Calculated properties

According to DFT-r2SCAN, KVO2 (Pna21) has a maximum on-site magnetic moment of 1.46 μ_B, a μ_0M_s of 0.36 T and a min(E_non-FM) − EFM of 15 meV per magnetic atom.

According to DFT-r2SCAN, Ca3La3Sb4 (Pmc2_1) (remark: the magnetic order is undecided) has a maximum on-site magnetic moment of 0.16 μ_B, a μ_0M_s of 0.03 T, an abs(P(EF)) of 47 % and a min(E_non-FM) − EFM of 3 meV per magnetic atom.

At the r2SCAN+U level, CuMnVO4 (Imma) shows a maximum on-site magnetic moment of 3.48 μ_B, a μ_0M_s of 0.79 T, an abs(P(EF)) of 100 % and a min(E_non-FM) − EFM of 13.4 meV per magnetic atom.

According to r2SCAN+rVV10, Fe2CoIr (Imm2) has a maximum on-site magnetic moment of 3.12 μ_B and an abs(P(EF)) of 40 %.

At the r2SCAN+U level, CuMnFeO4 (Imma) shows a maximum on-site magnetic moment of 3.95 μ_B, a μ_0M_s of 0.32 T, an abs(P(EF)) of 100 % and a min(E_non-FM) − EFM of -40 meV per magnetic atom.

Experiment gives ScFe2 (P63/mmc) a net moment of 0.967 μB/atom (at 4.2 K, by magnetometry). According to DFT-r2SCAN, ScFe2 (Imma) has a maximum on-site magnetic moment of 2.66 μ_B, a μ_0M_s of 1.09 T, an abs(P(EF)) of 23 % and a min(E_non-FM) − EFM of 33 meV per magnetic atom.

According to DFT-PBE, SrNpO4 (R-3m) has a maximum on-site magnetic moment of 0.99 μ_B, a μ_0M_s of 0.14 T, an abs(P(EF)) of 100 % and a min(E_non-FM) − EFM of 0.0 meV per magnetic atom.

According to DFT-r2SCAN, CoFeF7 (P-1) has a maximum on-site magnetic moment of 3.07 μ_B and a μ_0M_s of 0.00 T.

According to DFT-r2SCAN, BaCe2CoS5 (I4/mcm) has a maximum on-site magnetic moment of 2.23 μ_B.

According to DFT-PBEsol, NpReB4 (Pbam) (remark: the magnetic order is undecided) has a maximum on-site magnetic moment of 2.42 μ_B, a μ_0M_s of 0.00 T, an abs(P(EF)) of 0.0 % and a min(E_non-FM) − EFM of -3 meV per magnetic atom.

According to DFT-r2SCAN, LiNi3H4 (I4/mmm) (remark: the magnetic order is undecided) has a maximum on-site magnetic moment of 0.18 μ_B, a μ_0M_s of 0.00 T, an abs(P(EF)) of 0.0 % and a min(E_non-FM) − EFM of -0.8 meV per magnetic atom.

At the r2SCAN+U level, Fe3CrO6 (R32) (remark: the magnetic order is undecided) shows a maximum on-site magnetic moment of 3.99 μ_B, a μ_0M_s of 0.46 T and a min(E_non-FM) − EFM of -156 meV per magnetic atom.

According to r2SCAN+U+rVV10, MnTiBr5 (C2/m) has a maximum on-site magnetic moment of 4.47 μ_B, a μ_0M_s of 0.00 T and a min(E_non-FM) − EFM of -7 meV per magnetic atom.

At the r2SCAN+U+rVV10 level, Na2MnF5 (P-1) (remark: the magnetic order is undecided) shows a maximum on-site magnetic moment of 3.28 μ_B, a μ_0M_s of 0.42 T and a min(E_non-FM) − EFM of 0.0 meV per magnetic atom.

At the DFT-r2SCAN level, CaNi5 (P6_3mc) shows a maximum on-site magnetic moment of 0.86 μ_B, a μ_0M_s of 0.39 T, an abs(P(EF)) of 60 % and a min(E_non-FM) − EFM of 23 meV per magnetic atom.

At the DFT-PBE level, YFeO4 (I4_1/amd) shows a maximum on-site magnetic moment of 1.92 μ_B, a μ_0M_s of 0.00 T and a min(E_non-FM) − EFM of -12 meV per magnetic atom.